DFT results

compound  symmetry  system  experimental value  functional  remark  result
Ge₃Sn₄C₃  R3m  at 5 GPa  -  GGA-PBEsol  -  atomic volume 17.8 Å³/atom
Sn₂HfTe₆  -  nanosheet  -  PET-OMAD-S (machine-learned potential)  -  formation energy from the elements -0.29 eV per atom
BiBaSe₂F  P4/nmm  +1% uniaxial strain along [110]  -  HSE  -  computed lowest direct bandgap 1.104 eV; ΔE vs. the undeformed cell 0.664 meV atom⁻¹; applied uniaxial stress (σ > 0 for tension) 0.837 GPa
RhRuZrMg  P4̄2m  -  -  PET-MAD-S 1.6 (machine-learned potential)  -  aggregate shear-wave velocity V_S 3.034 km/s; Debye temperature from elastic constants 399.1 K
Ni₅Ti  Cmmm  +0.75% biaxial strain in the (001) plane  -  r²SCAN  -  atomic volume 11.1 Å³/atom
Fe2Ga2O5  P-3m1  no spin  -  PBEsol+SOC  -  average DOS within approximately ±0.4 eV of the Fermi level 1.063 states/eV per atom
AuMn₄C₂As  P6̄m2  -  -  PET-OMat-S (machine-learned potential)  without LO-TO splitting  highest phonon wavenumber at q = 0 (without LO–TO splitting) 577 cm^-1
Ga₄InP₃Sb₂  Imm2  -  -  HSE  -  maximum first-shell bond length around indium 2.745 Å
Sr₂SH₂  I4/mmm  -  -  PET-MAD-S 1.6 (machine-learned potential)  -  second-order elastic constant C44 16.72 GPa; Poisson's ratio (Voigt–Reuss–Hill average) 0.257; longitudinal wave speed c_L in a polycrystal 4.830 km/s; aggregate shear-wave velocity V_S 2.761 km/s; Debye temperature from elastic constants 343.2 K
Au₄Li  Immm  -  -  r2SCAN+rVV10  -  atomic volume 16.5 Å³/atom
VHfSe₃Te  P3m1  -  -  r2SCAN+rVV10  -  average DOS within approximately ±0.2 eV of the Fermi level 0.346 states/eV per atom; spin polarization near the Fermi level 78.75 %; maximum local spin moment 1.523 Bohr magnetons
CuLuO₃  Pbcm  -  -  GGA-PBEsol  -  hole effective mass m_h* harmonically averaged over directions 1.108 m_0; median optical transition energy 2.320 eV
Ni₅S  C2/m  -  -  HISS  doubtful: a missing or small moment may come from starting with too little spin, or none  atomic volume 10.5 Å³/atom
HgPb₄Te₅  I4/mmm  -1% biaxial strain in the (001) plane  -  r²SCAN  doubtful: the average over energy may be far from the value at the Fermi level itself, and can even change the other way  average DOS within approximately ±0.2 eV of the Fermi level 0.173 states/eV per atom
Sn₄VS₈Se₂  P3m1  -  -  r²SCAN  -  average DOS within approximately ±0.4 eV of the Fermi level 0.183 states/eV per atom; spin polarization near the Fermi level 67.38 %; maximum local spin moment 1.424 Bohr magnetons
WCrP₈  C2  -  -  HSE  -  average DOS within approximately ±0.2 eV of the Fermi level 0.027 states/eV per atom
Sc₄SSeTe₄  Cm  -  -  HSEsol  -  computed lowest direct bandgap 1.237 eV
TiCoPtAl  F-43m  -  -  GGA-PBEsol  -  atomic volume 13.7 Å³/atom
TiSn₂Se₃Te₃  P3m1  -  -  rev-vdW-DF2  doubtful  absorption index k at 589 nm 1.958
SnHgAg₂S₄  Ama2  -  -  SevenNet-l3i5 (machine-learned potential)  -  incompressibility 49 GPa
TaNaO₂  P6₃/mmc  -  -  GGA-PBEsol  -  formation energy from the elements -2.30 eV per atom
Sn₂Cs₄Cl₄IBr₃  Amm2  -  -  rSCAN  doubtful  193 nm refractive index 1.707; absorption index k at 193 nm 0.632
TlSbF₆  R3̄  -  a = 7.67 Å (powder X-ray diffraction)  GGA-PBEsol  -  mass per unit volume 5.624 g cm⁻³; average nearest-neighbor distance 2.042 Å; cell length a 7.660 Å; cell length c 7.672 Å; average of the 6 shortest interatomic distances from the Sb site 1.912 Å
Rn  Fm-3m  -  -  rVV10  -  median optical transition energy 8.432 eV